Sb4Se3Te3, sheet by DFT-PBE => cell length a 4.187 angstrom, b lattice parameter 7.257 angstrom, vertical height h between the lowest and highest atoms 7.186 angstrom
alpha-TiCl₃, 2D sheet, number of layers: 2 by r2SCAN+D3(BJ) (remark: doubtful: the reference from which the result counts may be unsound) => energy of cleavage 0.08 J m⁻²
La1 Sc1 Te1(100) slab in P4/nmm, #129, thickness t = 11.1 Å by DFT-r2SCAN => density of electronic states g(E) within roughly 0.2 eV on either side of the Fermi level 0.947 states/eV per atom
Hf1 O4 Si1 in P6̄m2, #187, substitutional nitrogen impurity at the oxygen site (next to 1 Si), 1 in every 24 substituted by DFT (LDA) => total spin magnetic moment of the cell 1.001 Bohr magnetons, maximum local spin moment 0.509 Bohr magnetons
face-centered cubic Mg(001) slab, thickness t = 15.8 Å by MEAM (force field) => surface formation energy 0.80 J m⁻²; vs measured: Mg (P63/mmc): mean surface energy = 0.79 J/m²
Al2 Co1 Cu1(110) slab in P4/mmm, #123, thickness t = 8.2 Å by DFT-PBE => workfunction 4.68 eV
N1 Ti1, neutral nitrogen vacancy, 32-atom simulation cell, N-rich chemical potentials by DFT-PBE => formation energy E_f 2.58 eV
C1 N1 Nb1 Ti1 in P6̄m2, #187 by DFT-PBEsol => compression modulus 243 GPa
Ag8 O3 S1 in F4̄3m, #216 by SevenNet-l3i5+D3(BJ) (machine-learned potential) => ΔEf 0.06 eV atom⁻¹
BaSr3F8 in Pm-3m, Lu substituting for Sr, 1 in 6 by DFT-PBE => theoretical largest energy gap near the Fermi level 6.231 eV, theoretical electronic gap between occupied and empty levels 0.000 eV
Hf1 O4 Ti1(110) slab in C2/m, #12, thickness t = 10.9 Å by DFT-PBE => VBM depth below vacuum 7.24 eV
As2 S3 in Pnma, #62 by PBE+D3(BJ) => theoretical density 3.934 g/cc, nearest-neighbor distance averaged over all atoms 2.316 angstrom, cell length a 11.05 angstrom, b lattice parameter 3.556 angstrom, c-axis length 10.57 angstrom, As–neighbour distance averaged over the 3 closest atoms 2.394 angstrom; vs measured: As2 S3 (orpiment, P21/c): density = 3.4 g/cm³
Nb1 Si4 W1 in C2/m, #12, neutral tungsten on the niobium site, 36-atom host supercell, chemical potentials taken from the elemental phases by DFT-PBE => formation energy E_f 0.41 eV
As2 Cu4 Sr1(101̄0) slab in R3̄m, #166, thickness t = 3.6 Å by PET-OMat-S (machine-learned potential) => surface formation energy 0.96 J m⁻²
orthorhombic BaF₂(001) slab, thickness t = 4.0 Å by DFT-PBE => CBM depth below vacuum 1.39 eV
Al1 Ba1 Cd1 Si2 in P3m1, #156, neutral aluminum vacancy, 30-site supercell by AM05 => density of electronic states g(E) within roughly 0.4 eV on either side of the Fermi level 0.363 states/eV per atom
Lu2 O7 Si2 in C2/m, #12 by MACE-MPA-0 (machine-learned potential) => average volume per atom 12.7 Å^3/atom; vs measured: volume = 12.51 Å³/atom (293 K, diffraction)
Al4PAs2Sb in Cmmm by DFT (LDA) => density of electronic states g(E) within roughly 0.4 eV on either side of the Fermi level 0.363 states/eV per atom
Mg1 O3 Zr1(112̄0) slab in R3c, #161, thickness t = 8.0 Å by rigid-ion Morse (force field) => surface formation energy 2.21 J m⁻²
BiSb3Se3Te3 in P1, Pb substituting for Sb (next to 2 Se and 4 Te), 1 in 9 by PBEsol+D3 (remark: doubtful: it includes the strain energy of another functional's geometry) => energy of substitution -0.44 eV
Ge2 N2 O1 in Cmc2₁, #36, neutral oxygen self-interstitial, 30-atom host supercell, chemical potentials taken from the elemental phases by DFT-PBE => formation energy E_f 1.01 eV
In3GaSe2S2 in P3m1, I substituting for S (site 1 of 2), 12.5% I by DFT (LDA) (remark: doubtful: the moment doesn't fit the electron count, so bands are partly filled on this k-mesh) => total spin magnetic moment of the cell 0.659 Bohr magnetons, maximum local spin moment 0.050 Bohr magnetons
Al1 Ga4 In3 Sb8 in R3m, #160 by SevenNet-l3i5 (machine-learned potential) => single-crystal elastic constant C44 13.77 GPa, highest Γ-point phonon frequency of the simulation cell 260.9 cm^-1, mixing enthalpy with respect to R3m GaAlSb₂ and R3m GaInSb₂ 0.745 meV/atom, νH 0.297, Vickers hardness (empirical model) 2.332 GPa, longitudinal sound speed in the polycrystalline material 3.208 km/s
Al1 N1(101̄0) slab, thickness t = 8.1 Å by DFT-PBE => CBM depth below vacuum 2.93 eV; vs measured: Al1 N1 (wurtzite, P63mc): electron affinity = 1.9 eV (298 K)